DFT results

Cs2PbCdBr6 [No. 123] was studied in PET-OMat-S (machine-learned potential), where its bulk modulus equals 20 GPa.

YInF6 [No. 123] was studied in PET-MAD-S 1.6 (machine-learned potential), where its bulk modulus equals 87 GPa.

Within GGA-PBE, YCd4BiO4 [No. 123] is found to have a bulk modulus of 69 GPa.

Cd3Hg2S3Se2 [No. 160] was studied in GGA-PBE, where its bulk modulus equals 48 GPa.

Within MACE-MPA-0 (machine-learned potential), cubic BaTiO3 [Pm-3m] is found to have a bulk modulus of 172 GPa. In experiments on it, the bulk modulus is 200 GPa (cubic perovskite).

cubic SrZrO3 [Pm-3m] was studied in GGA-PBE, where its bulk modulus equals 152 GPa. Experiment gives SrZrO3 (Pnma) a bulk modulus of 157 GPa (powder, quoted from McKnight et al. and Knight and Bull).

Within GGA-PBEsol, PbBi2TiO6 [No. 146] is found to have a bulk modulus of 86 GPa.

InGaAl2O6 [No. 8] was studied in MACE-MPA-0 (machine-learned potential), where its bulk modulus equals 150 GPa.